DFT results

Q: What does DFT-r2SCAN give for VAl2 [I4/mmm] (remark: not the ground state)?
A: The elastic stiffness constant C12 is 122.7 GPa, the elastic stiffness constant C13 is 99.22 GPa, the elastic stiffness constant C33 is 166.3 GPa, the elastic stiffness constant C44 is 118.9 GPa, the largest atomic spin magnetic moment is 0.846 μB and the Poisson's ratio (Hill) is 0.317.

Task: estimate the PBEsol+DMFT result for LaVMnP2 [I-4m2].
Answer: max. long-lived d moment (PM state) 1.539 μB, highest instantaneous on-site magnetic moment of the d electrons 2.422 μB and quasiparticle mass renormalisation 2.382

Q: What does DFT-HSE06 give for Cd3MgTe4 [No. 38]?
A: The density ρ is 5.186 g/cm^3 and the average nearest-neighbour interatomic distance is 2.819 Å.

Q: What does DFT-r2SCAN give for AgPtCuAl5 [P4mm]?
A: The density ρ is 6.941 g/cm^3, the average nearest-neighbour interatomic distance is 2.674 Å, the a-axis length is 2.829 Å, the c-axis lattice parameter is 14.99 Å and the average Ag-site bond length (8 nearest neighbors) is 2.830 Å.

Task: estimate the DFT (LDA) result for bcc Ar [Im-3m] (remark: doubtful).
Answer: directionally averaged hole effective mass (harmonic mean) 1.850 m_0

Task: estimate the PET-MAD-S 1.6 (machine-learned potential) result for Nb2Hf2Ge3 [No. 12].
Answer: volume per atom 18 Å³/atom

Q: What does DFT-PBEsol give for AgCuGeS3 [No. 8] ((001) plane strained biaxially by -1.5%)?
A: The strain energy Es is 2.440 meV atom⁻¹ and the mean in-plane normal stress in the tension-positive convention is -1.275 GPa.

Task: estimate the DFT-HSE06 result for NaCl-type gallium(II) telluride (under an applied pressure of 4 GPa).
Answer: volume per atom 24 Å³/atom
When GaTe (C2/m) at ambient pressure is measured, the volume is 29.94 Å³/atom (diffraction).

Q: What does rVV10 give for C7H7IO4 [No. 2] (remark: doubtful)?
A: The average electron effective mass is 6.63 m_0.

Task: estimate the BEEF-vdW result for iron monostannide [No. 12] (non-spin-polarized).
Answer: D(E) averaged from about 0.4 eV below to about 0.4 eV above EF 1.487 states/eV per atom

Q: What does r2SCAN+rVV10 give for Mo2WTe6 [No. 12]?
A: The average W-site bond length (10 nearest neighbors) is 2.928 Å.

Q: What does DFT-HSE06 give for Ir4La2GeSi3 [No. 115] ((001) plane strained biaxially by -3.6%)?
A: The D(E) averaged from about 0.2 eV below to about 0.2 eV above EF is 0.440 states/eV per atom.

Task: estimate the DFT-r2SCAN result for Ni3Pd3Fe2 [No. 47].
Answer: longitudinal acoustic velocity (polycrystalline average) 5.531 km s⁻¹, transverse elastic wave velocity in the polycrystal 2.880 km s⁻¹ and ΘD (elastic) 411.3 K

Task: estimate the DFT-r2SCAN result for BaS [Pm-3m] (at 6 GPa).
Answer: average electron effective mass 0.35 m_0

Task: estimate the DFT-PBEsol result for Cu4Ca3Sr [No. 156].
Answer: ΔHf -0.1 eV/atom

Task: estimate the DFT (LDA) result for zirconium(IV) sulfide [No. 186].
Answer: average electron effective mass 0.58 m_0